1. K4NiS8Sb2 (space group P-1, No. 2): HSE06 theoretical density 2.652 g/cc, mean nearest-neighbor separation 2.538 angstrom, lattice parameter a 6.664 angstrom, unit-cell parameter b 7.168 angstrom, lattice constant c 9.557 angstrom, average nearest-neighbor distance at the 4-coordinate Sb site 2.334 angstrom
2. Ba3Lu4O9 (space group R-3): r2SCAN theoretical density 8.066 g/cc, mean nearest-neighbor separation 2.282 angstrom, lattice parameter a 6.000 angstrom, lattice constant c 24.88 angstrom, average nearest-neighbor distance at the 6-coordinate Lu site 2.231 angstrom
3. Ge5STe4 (space group R3m, No. 160): HSE06 theoretical density 4.097 g/cc, mean nearest-neighbor separation 2.675 angstrom, lattice parameter a 3.860 angstrom, average nearest-neighbor distance at the 4-coordinate Ge site 2.928 angstrom
4. Na2Rb2Se4Ti (space group C222, No. 21): r2SCAN theoretical density 3.100 g/cc, mean nearest-neighbor separation 2.764 angstrom, lattice parameter a 6.707 angstrom, unit-cell parameter b 13.85 angstrom, lattice constant c 6.695 angstrom, average distance d_avg from Na to the 4 nearest atoms 2.817 angstrom
5. CuNb3 (space group Pm-3n, No. 223): r2SCAN theoretical density 8.567 g/cc, mean nearest-neighbor separation 2.625 angstrom, lattice parameter a 5.100 angstrom, average nearest-neighbor distance at the 12-coordinate Cu site 2.851 angstrom
6. MgCd7C4 (space group P-43m): r2SCAN theoretical density 7.414 g/cc, mean nearest-neighbor separation 2.463 angstrom, lattice parameter a 5.774 angstrom, average distance d_avg from Mg to the 4 nearest atoms 2.386 angstrom, average distance d_avg from Cd to the 4 nearest atoms 2.518 angstrom
7. PbS2Zn (space group Pmn21, No. 31): HSE06 theoretical density 5.357 g/cc, mean nearest-neighbor separation 2.422 angstrom, lattice parameter a 3.950 angstrom, unit-cell parameter b 10.28 angstrom, lattice constant c 5.140 angstrom, average nearest-neighbor distance at the 4-coordinate Pb site 2.968 angstrom
8. bismoclite (bismuth chloride oxide): HSE06+D3 theoretical density 7.672 g/cc, mean nearest-neighbor separation 2.553 angstrom, lattice parameter a 3.867 angstrom, lattice constant c 7.540 angstrom, average nearest-neighbor distance at the 4-coordinate Bi site 2.305 angstrom; vs observed: density 7.5 g/cm³ (bismoclite), a = 3.891, c = 7.369 Å (diffraction)
9. Mg2S3Sr (space group P-3m1, No. 164): r2SCAN theoretical density 3.119 g/cc, mean nearest-neighbor separation 2.697 angstrom, lattice parameter a 3.871 angstrom, lattice constant c 9.536 angstrom, average nearest-neighbor distance at the 6-coordinate Mg site 2.659 angstrom
10. Cd2GaKSe4 (space group I-4, No. 82): r2SCAN theoretical density 4.476 g/cc, mean nearest-neighbor separation 2.572 angstrom, lattice parameter a 6.142 angstrom, lattice constant c 12.78 angstrom, average nearest-neighbor distance at the 4-coordinate K site 3.030 angstrom
11. CdO (space group R3m): r2SCAN theoretical density 6.456 g/cc, mean nearest-neighbor separation 2.203 angstrom, lattice parameter a 3.633 angstrom, lattice constant c 26.01 angstrom, minimum distance from Cd to any other atom 2.202 angstrom; vs observed: CdO (rock salt, Fm-3m): density 8.2386 g/cm³ (300 K, X-ray density)
12. HfTeH2 (space group R3m): HSE06 theoretical density 9.319 g/cc, mean nearest-neighbor separation 2.244 angstrom, lattice parameter a 3.577 angstrom, lattice constant c 14.87 angstrom, average nearest-neighbor distance at the 14-coordinate Te site 3.058 angstrom
13. CHf3N3Ti (space group Pmmm, No. 47): r2SCAN theoretical density 11.63 g/cc, mean nearest-neighbor separation 2.234 angstrom, lattice parameter a 3.185 angstrom, unit-cell parameter b 4.498 angstrom, lattice constant c 6.353 angstrom, average nearest-neighbor distance at the 6-coordinate Ti site 2.231 angstrom
14. As3B6PSb2 (space group P3m1, No. 156): r2SCAN theoretical density 5.284 g/cc, mean nearest-neighbor separation 2.079 angstrom, lattice parameter a 3.451 angstrom, lattice constant c 17.19 angstrom, average nearest-neighbor distance at the 4-coordinate B site 2.127 angstrom
15. CuMg4Si (space group I422, No. 97): r2SCAN theoretical density 2.846 g/cc, mean nearest-neighbor separation 2.696 angstrom, average nearest-neighbor distance at the 10-coordinate Si site 2.732 angstrom
16. AsCdIn2P3Si (space group Cm, No. 8): HSE06 theoretical density 4.638 g/cc, mean nearest-neighbor separation 2.384 angstrom, lattice parameter a 8.286 angstrom, unit-cell parameter b 8.267 angstrom, lattice constant c 6.962 angstrom, lattice angle β of the conventional cell 126.1 deg
17. AsAu3S4 (space group Pmn21, No. 31): r2SCAN theoretical density 6.444 g/cc, mean nearest-neighbor separation 2.316 angstrom, lattice parameter a 7.554 angstrom, unit-cell parameter b 8.848 angstrom, lattice constant c 6.124 angstrom, average nearest-neighbor distance at the 4-coordinate Au site 2.512 angstrom
18. RbGaGeBr5Cl (space group P1): PBEsol theoretical density 3.608 g/cc, mean nearest-neighbor separation 2.596 angstrom, lattice parameter a 6.822 angstrom, unit-cell parameter b 6.844 angstrom, lattice constant c 7.486 angstrom, average distance d_avg from Br to the 2 nearest atoms 2.659 angstrom
19. cubic titanium(IV) sulfide, (110)-plane biaxial strain: -0.75%: r2SCAN theoretical density 3.182 g/cc, mean nearest-neighbor separation 2.421 angstrom, min. Ti–1NN distance 2.420 angstrom, longest Ti bond length in the first coordination shell 2.427 angstrom, strain perpendicular to the (110) plane 0.451 %; vs observed: unstrained TiS2 (P-3m1): density 3.22 g/cm³ (293 K)
20. ScNi2In (space group Fm-3m): r2SCAN theoretical density 7.646 g/cc, mean nearest-neighbor separation 2.694 angstrom, lattice parameter a 6.221 angstrom, average nearest-neighbor distance at the 8-coordinate Sc site 2.694 angstrom
21. Y2ScSi6 (space group P6/mmm): r2SCAN theoretical density 3.917 g/cc, mean nearest-neighbor separation 2.560 angstrom, lattice parameter a 7.016 angstrom, lattice constant c 3.891 angstrom, average nearest-neighbor distance at the 3-coordinate Si site 2.339 angstrom
22. AsB2KO6 (space group R-3, No. 148): r2SCAN theoretical density 3.353 g/cc, mean nearest-neighbor separation 1.555 angstrom, lattice parameter a 4.680 angstrom, lattice constant c 18.14 angstrom, average nearest-neighbor distance at the 6-coordinate As site 1.828 angstrom
23. CNb3 (space group Immm, No. 71): r2SCAN theoretical density 7.791 g/cc, mean nearest-neighbor separation 2.171 angstrom, lattice parameter a 3.076 angstrom, unit-cell parameter b 4.598 angstrom, lattice constant c 8.762 angstrom, average nearest-neighbor distance at the 2-coordinate Nb site 2.185 angstrom
24. Ag2GeMgS4 (space group I-4, No. 82): r2SCAN theoretical density 4.091 g/cc, mean nearest-neighbor separation 2.339 angstrom, lattice parameter a 5.753 angstrom, lattice constant c 10.81 angstrom, average nearest-neighbor distance at the 2-coordinate S site 2.337 angstrom
25. Fr2KScBr2Cl4 (space group I4/mmm): r2SCAN theoretical density 3.954 g/cc, mean nearest-neighbor separation 2.855 angstrom, lattice parameter a 7.772 angstrom, lattice constant c 11.56 angstrom, average nearest-neighbor distance at the 6-coordinate K site 3.046 angstrom
26. Ag3LiSSe3Ti (space group R3m, No. 160): r2SCAN theoretical density 4.788 g/cc, mean nearest-neighbor separation 2.474 angstrom, lattice parameter a 8.591 angstrom, lattice constant c 10.54 angstrom, average distance d_avg from Se to the 5 nearest atoms 2.635 angstrom, average distance d_avg from S to the 5 nearest atoms 2.498 angstrom
27. C2Hf3Si2V (space group P3m1, No. 156): r2SCAN theoretical density 9.590 g/cc, mean nearest-neighbor separation 2.329 angstrom, lattice parameter a 3.208 angstrom, lattice constant c 12.95 angstrom, average nearest-neighbor distance at the 3-coordinate V site 2.122 angstrom
28. Zr2VMo2 (space group R-3m): r2SCAN theoretical density 8.070 g/cc, mean nearest-neighbor separation 2.746 angstrom, lattice parameter a 4.636 angstrom, lattice constant c 14.10 angstrom, average nearest-neighbor distance at the 14-coordinate Zr site 3.027 angstrom
29. IrTa2 (space group I4/mmm, No. 139): r2SCAN theoretical density 18.30 g/cc, mean nearest-neighbor separation 2.776 angstrom, lattice parameter a 3.265 angstrom, lattice constant c 9.432 angstrom, average nearest-neighbor distance at the 14-coordinate Ta site 2.981 angstrom
30. CuInLa2Si2 (space group P-6m2, No. 187): r2SCAN theoretical density 5.988 g/cc, mean nearest-neighbor separation 2.733 angstrom, lattice parameter a 4.323 angstrom, lattice constant c 8.781 angstrom, average nearest-neighbor distance at the 3-coordinate In site 2.496 angstrom
31. La2Cu4ZnHg3 (space group C222): PBEsol theoretical density 10.14 g/cc, mean nearest-neighbor separation 2.629 angstrom, lattice parameter a 5.890 angstrom, unit-cell parameter b 11.27 angstrom, lattice constant c 5.913 angstrom, average distance d_avg from Zn to the 4 nearest atoms 2.562 angstrom
32. Bi2TeS (space group R3m): PBEsol theoretical density 8.694 g/cc, mean nearest-neighbor separation 2.992 angstrom, lattice parameter a 3.916 angstrom, lattice constant c 24.92 angstrom, average nearest-neighbor distance at the 6-coordinate Bi site 3.073 angstrom; vs observed: Bi2TeS (ingodite, P-3m1): density 7.98 g/cm³ (from X-ray cell)